Computed values

CsAgMgTe₂ (I-4m2), uniaxial strain ε = -1.5% along [100] by r2SCAN+rVV10 => volume per atom 32.7 Å³/atom
AuAgIn₃Sn (Pmm2) by DFT-r2SCAN => ΔH_f -0.13 eV per atom
Sr₂BaPbTe₄ (P2/m) by DFT-r2SCAN => ΔH_f -1.65 eV per atom
Cu₂CrS₄ (P-42m), biaxially strained by +1% in the (001) plane by DFT (LDA) => lowest q = 0 optical phonon frequency ν_opt (minus sign if imaginary) 93.71 cm^-1
full-Heusler LiRhGa₂ by SG4 => calculated band gap 0.00 eV [experimental value: band gap 0 eV (a metal, no gap)]
IrPtNi₂Ge₂ (P4mm) by DFT-HSE06 (remark: doubtful: it includes the strain energy of another functional's geometry) => ΔH_f -0.38 eV per atom
Mg₃YAu₄ (P4/mmm) by DFT-PBEsol => volume per atom 18.8 Å³/atom
NaKTl₂Br₄ (Cmmm) by DFT-PBEsol => isotropic aggregate V_S 1.280 km s⁻¹, Debye temperature from elastic wave velocities 132.7 K
Be₂Cd₂STe₃ (P-4m2) by DFT-PBEsol (remark: doubtful) => mean clamped-ion dielectric constant 8.417, direction-averaged n(0) 2.901
Ti₇NbC₄ (R3m) by MACE-MPA-0 (machine-learned potential) => G_Hill 57.22 GPa, polycrystalline Young's modulus (Hill) 151.8 GPa, c11 252.6 GPa, c12 105.9 GPa, c13 80.46 GPa, c33 273.8 GPa
CaSnSSe (Pmm2) by PET-OMAD-S (machine-learned potential) => G_Hill 24.27 GPa, polycrystalline Young's modulus (Hill) 61.49 GPa, Hill-averaged Poisson ratio 0.267, aggregate compressional wave velocity V_P 4.094 km s⁻¹, isotropic aggregate V_S 2.308 km s⁻¹, Debye temperature from elastic wave velocities 262.9 K
rock-salt GeSe (Fm-3m) by rVV10 => maximum zone-centre phonon frequency ω_max of the modelled cell 98.65 cm^-1
MnCu₂Ga (P4/mmm) by DFT-PBEsol (remark: not the ground state) => ΔH_f -0.03 eV per atom
Hg₄TeS₃ (P-43m) by PET-OMat-S+D3(BJ) (machine-learned potential) => bulk modulus B 50 GPa
BeAg2GeS4 (I-4) by DFT-HSE06 => calculated band gap 2.66 eV
Mg₂ZrS₄ (C2/m) by WC (remark: doubtful: it includes the strain energy of another functional's geometry) => ΔH_f -1.44 eV per atom
Mo₂GaC (R3m) by RPA@r2SCAN => ΔH_f -0.15 eV per atom
Ga₆As₅N (P31m) by SOGGA => aggregate compressional wave velocity V_P 5.080 km s⁻¹, isotropic aggregate V_S 2.869 km s⁻¹, Debye temperature from elastic wave velocities 349.5 K
dipalladium silicide (P-62m) by DFT-PBEsol => volume per atom 13.9 Å³/atom [experimental value: volume 13.94 Å³/atom (diffraction)]
Ruddlesden-Popper dibarium stannate (I4/mmm), uniaxial strain ε = -1% along [110] by DFT-PBEsol => calculated band gap 2.82 eV
HfCu (P4/nmm), keeping the HfPd lattice by DFT-HSE06 => lowest q = 0 optical phonon frequency ν_opt (minus sign if imaginary) 112.3 cm^-1
Sc₂PbSnO₆ (R3), +3% (0001) biaxial strain, out-of-plane dimension fixed by DFT-PBEsol => strain energy 26.13 meV/atom, mean biaxial stress (tension positive) 10.14 GPa
Cd2SiO4 (I-42d) by CAM-B3LYP+SOC => calculated band gap 6.47 eV
IrIn₂ (C2/m) by MACE-MPA-0 (machine-learned potential) => ΔH_f -0.12 eV per atom